First-principles data

| compound | symmetry | case | lab value | functional | remark | result |
|---|---|---|---|---|---|---|
| Hf3Nb2CN4 | R-3m, #166 | neutral niobium antisite on the hafnium site (site 2 of 2), 40-site supercell | - | DFT-PBEsol | - | density of states within about 0.4 eV of the Fermi level 0.341 states/eV per atom |
| Pb3S2Se | P-3m1, #164 | - | - | DFT-PBE | - | volume 29 Å³ per atom |
| Bi3SbTe6 | Cm | sheet, 1 layer | - | DFT (LDA) | - | ionization potential 5.3 eV |
| Cu4OSe | P-43m, #215 | (110) surface, 9.9 Å thick | - | PBEsol+D3 | doubtful: it includes the strain energy of another functional's geometry | surface energy 0.4 J/m² |
| ThSc3As4 | Pm-3m, #221 | neutral scandium antisite on the thorium site, relative to the pure elements, supercell of 32 atoms | - | DFT (LDA) | doubtful: it includes the strain energy of another functional's geometry | formation energy -0.5 eV |
| rock-salt barium monotelluride | - | (110) surface, 10.0 Å thick | BaTe (cubic, Fm-3m): electron affinity 1.43 eV (298 K) | DFT-HSE06 | - | electron affinity 2.2 eV |
| LaGdPt2Bi2 | P-4m2, #115 | - | - | DFT-PBE | - | volume 27 Å³ per atom |
| boron nitride (BN) | Fmm2, #42 | - | BN (phase not stated): formation enthalpy -254.4 kJ/mol (298 K) | rev-vdW-DF2 | - | formation energy -1.4 eV per atom |
| HgZnS2 | P3m1, #156 | gallium atom occupying a mercury lattice site (site 3 of 3), 1-in-9 replacement | - | revPBE+D3(BJ) | - | calculated widest gap near the Fermi level 0.435 eV; calculated gap between filled and empty levels 0.000 eV |
| MgW | Cmmm | (100) surface, 10.1 Å film | - | DFT-PBE | - | surface energy 1.8 J/m² |
| W3GeSi5 | Cm, #8 | aluminum atom occupying a silicon lattice site (site 1 of 5), 1-in-15 replacement | - | DFT-PBE | doubtful: it includes the strain energy of another functional's geometry | substitution energy 0.0 eV |
| W2CSi | P63/mmc, #194 | - | - | DFT-PBE | - | density of states within about 0.4 eV of the Fermi level 0.533 states/eV per atom |
| Ag3Sb | Pmm2, #25 | zinc atom occupying a silver lattice site (site 3 of 3), x_Zn = 8.33% | - | DFT-PBEsol | - | density of states within about 0.4 eV of the Fermi level 0.295 states/eV per atom |
| ScInS3 | Cm | (010) surface, 7.6 Å film | - | DFT-PBE | - | mean distance to the nearest neighbour 2.461 Å; distance between the film's outermost nuclei 7.690 Å; shortest distance between two atoms 2.360 Å |
| molybdenum sulfoselenide (MoSeS) | P-3m1, #164 | neutral missing molybdenum atom (next to 6 Se), relative to the pure elements, supercell of 36 atoms | - | DFT (LDA) | doubtful: it includes the strain energy of another functional's geometry | formation energy 5.6 eV |
| copper monoiodide (CuI) | P3m1, #156 | two-dimensional crystal, 2-layer-thick film | CuI (F-43m): electron affinity 2.1 eV | r²SCAN+D3(BJ) | - | electron affinity 2.5 eV |
| GeSiO4 | Pc, #7 | - | - | PET-MAD-S 1.6 (machine-learned potential) | - | volume 15 Å³ per atom |
| lutetium nickel borocarbide (LuNi2B2C) | I4/mmm, #139 | - | - | PET-OMat-S (machine-learned potential) | - | volume 11 Å³ per atom |
| In2AlGaSb4 | I-42m | - | - | GW (G0W0 from PBE) | - | calculated band gap 0.7 eV |
| AgCu2Sn | Pmn21, #31 | (100) surface, 4.4 Å thick | - | revPBE | - | calculated band gap 0.0 eV |
| YScInGaN4 | P2/m, #10 | - | - | WC | doubtful | hole mass (harmonic mean over directions) 0.662 m_e |
| indium monoiodide (InI) | Cmcm, #63 | (100) surface, 7.1 Å thick | - | PBE0@PBE | - | ionization potential 5.9 eV |
| Hf2NiCu | Amm2, #38 | (010) surface, 9.7 Å thick | - | WC | - | density of states within about 0.2 eV of the Fermi level 0.961 states/eV per atom |
| Ga2AlAs3 | Cm, #8 | neutral aluminum antisite on the gallium site, 30-site supercell | - | DFT (LDA) | - | calculated widest gap near the Fermi level 0.881 eV; calculated gap between filled and empty levels 0.881 eV |
| WVS2Te2 | P-6m2, #187 | indium atom occupying a vanadium lattice site, 1-in-4 replacement | - | PBE+D3(BJ) | - | density of states within about 0.4 eV of the Fermi level 0.279 states/eV per atom; net spin moment of the cell 0.001 μB; largest spin moment on one atom 0.006 μB |
| MgZnO2 | Cmmm, #65 | neutral missing oxygen atom (site 1 of 2), 32-site supercell | MgZnO2 (alloy, P63mc): band gap 4.5 eV (film) | HSE06@PBE | - | calculated widest gap near the Fermi level 2.752 eV; calculated gap between filled and empty levels 2.752 eV |
| rutile vanadium(IV) oxide | - | (100) surface, 11.4 Å thick | - | DFT (LDA) | doubtful: it includes the strain energy of another functional's geometry | surface energy 1.0 J/m² |
| GaAlO3 | - | sheet | - | PBEsol+D3(BJ) | - | calculated widest gap near the Fermi level 1.574 eV; calculated gap between filled and empty levels 1.574 eV |
| GeCSi6 | R3, #146 | antimony atom occupying a germanium lattice site, 1-in-4 replacement | - | DFT-PBE | - | lattice constant a 9.032 Å; lattice constant c 5.515 Å; mean distance from the doped site to its 4 nearest neighbours 2.469 Å; change in volume per atom 1.206 % |
| AgPdMn2As2 | P-4m2, #115 | - | - | DFT-PBE | not the ground state | density of states within about 0.2 eV of the Fermi level 0.528 states/eV per atom; spin polarisation near the Fermi level -30.03 %; largest spin moment on one atom 4.165 μB |
| ZrTiN2 | R-3m, #166 | neutral zirconium antisite on the titanium site, relative to the pure elements, supercell of 28 atoms | - | DFT-PBEsol | - | formation energy 0.1 eV |
| ZrGe2SiO8 | Pm | - | - | DFT-r2SCAN | doubtful: the cell and its end members may not have kept one structure | energy of mixing from Ge3SiO8 and Zr3SiO8 in the P2/m structure 52.44 meV/atom |